Calculations on Sr2CdO3 in Immm with MN12-SX yield a computed minimum direct band gap of 3.582 eV. Calculations on ScNiAl2 in Cmcm with HSE yield an average volume per atom of 16 Å3/atom. Calculations on full-Heusler TiNi2Sn with LDA (VWN) yield a density of states within about 0.2 eV of the Fermi energy of 0.664 states/eV per atom and a ⟨vF⟩ of 3.106 10⁵ m/s. With r2SCAN+rVV10, we obtain for AlCrO2Cl2 in Pmm2 a magnetic moment of 0.5 μB per atom. Calculations on HP1-SiS2 in P21/c with rVV10 yield an enthalpy of formation of -0.8 eV/atom. In experiments on SiS2 (Ibam), the formation enthalpy is -250.6 kJ/mol (298 K). With HLE16, we obtain for K2TiH6 in P-62m a relative permittivity εr (electronic contribution, averaged over directions) of 3.939, a static refractive index n(0) averaged over directions of 1.985 and an optical anisotropy Δn (ne − no) of 0.486. Calculations on B3 MgTe (+1.6% strain applied along the [001] axis) with GGA-PBEsol yield a computed electronic band gap of 2.3 eV. When unstrained MgTe (F-43m) is measured, the band gap is 3.5 eV (quoted in the Experimental column of Table 1). With HSEsol, we obtain for BaLaTe2 in C2/m a computed electronic band gap of 0.0 eV. With rev-vdW-DF2, we obtain for NbSe2Br2 in C2/m (keeping the NbSe2I2 lattice) a computed electronic band gap of 0.9 eV. Calculations on Li3NbO4 in I4/mmm with TASK yield a computed minimum direct band gap of 2.066 eV. With HSE12s, we obtain for B20 CoSi (-1.2% strain applied along the [110] axis) a strain energy Es of 1.318 meV atom⁻¹ and a uniaxial stress (tension positive) of -4.066 GPa. Calculations on Ti2Mo2Rh in I4/mmm with r²SCAN yield a computed electronic band gap of 0.0 eV. Calculations on CsBrF2 in P6_3/mmc with PBE0-1/3+SOC yield a computed minimum direct band gap of 6.391 eV, an elastic stiffness constant C11 of 16.83 GPa, an elastic stiffness constant C12 of 9.33 GPa, an elastic stiffness constant C13 of 9.90 GPa, an elastic stiffness constant C33 of 17.47 GPa and an elastic stiffness constant C44 of -0.25 GPa. Calculations on In2Ga3As4Sb in R3m (ε_biax = +2% in the (0001) plane) with PET-OMAD-S (machine-learned potential) yield a strain energy Es of 6.355 meV atom⁻¹ and a direction-averaged in-plane stress σip (positive for tension) of 1.884 GPa. With DFT-LDA, we obtain for TiRuCuSn in I-4m2 an average volume per atom of 15 Å3/atom. With r²SCAN, we obtain for MgZrRu4 in F-43m (on the lattice of MgZrFe4) a ⟨dNN⟩ of 2.618 Å and a ⟨dNN⟩ (Ru site, 6-fold coordination) of 2.480 Å. Calculations on Pb3CdTe4 in Pmmm with GFN1-xTB (tight binding) yield a lowest optical-branch frequency at the BZ center (negative for an imaginary mode) of 26.65 cm^-1. With r²SCAN, we obtain for LaSi2NbO8 in I-4m2 a lowest optical-branch frequency at the BZ center (negative for an imaginary mode) of 90.31 cm^-1, an average κL at room temperature of 3.367 W/(m·K), a phonon thermal conductivity perpendicular to the c-axis at room temperature of 3.136 W/(m·K), a lattice thermal conductivity in the c direction at room temperature of 3.830 W/(m·K) and a mean phonon thermal conductivity κph at room temperature, excluding phonon-isotope scattering of 3.371 W/(m·K). With PET-OMat-S (machine-learned potential), we obtain for In3Ga2AlAs6 in P-4m2 an enthalpy of formation of -0.3 eV/atom. Calculations on Ge3SeS5 in R3 with HSE06+D3(BJ) yield an electron band mass of 0.32 mₑ. Calculations on In3GaP3As in Pm (ε_biax = -1.5% in the (001) plane) with PET-OMAD-S+D3(BJ) (machine-learned potential) yield an average volume per atom of 24 Å3/atom. With MS0, we obtain for NiAs-type MgSe in P63/mmc (-1.5% biaxial strain in the (0001) plane) an average volume per atom of 20 Å3/atom. With r2SCAN+rVV10, we obtain for Sr3Sc4O9 in R-3 an average volume per atom of 14 Å3/atom. With GGA-PBEsol, we obtain for NbWSiC3 in P3m1 an average volume per atom of 12 Å3/atom. Calculations on ZrSnO4 in I-4m2 (ε_biax = +0.8% in the (001) plane) with HSE06+BSE yield an Eb (lowest direct exciton) of 0.441 eV, a lowest optically allowed excitonic transition energy of 4.713 eV and a n_BSE(589 nm) of 2.086. Calculations on NaGaSiO4 in I-4 with DD-r2SCANH yield a computed minimum direct band gap of 8.569 eV. With rev-vdW-DF2, we obtain for TaWSe2Te2 in P3m1 an average volume per atom of 24 Å3/atom. Calculations on Ti5Pd in Cmmm with r²SCAN yield a lowest optical-branch frequency at the BZ center (negative for an imaginary mode) of 63.67 cm^-1. Calculations on Ca2SeS2 in C2/m with r²SCAN yield a computed electronic band gap of 1.2 eV. With PBEsol+D3(BJ), we obtain for SC16 GaAs ((111) in-plane biaxial strain of +2.25%, no out-of-plane cell relaxation) a strain energy Es of 10.87 meV atom⁻¹ and a direction-averaged in-plane stress σip (positive for tension) of 3.650 GPa. Calculations on CsNaPdH2 in I4mm (ε_biax = +0.75% in the (001) plane) with HSE12s yield a computed minimum direct band gap of 1.611 eV. Calculations on Hf3TiC2N2 in Cmmm with r²SCAN yield a density of states within about 0.2 eV of the Fermi energy of 0.271 states/eV per atom.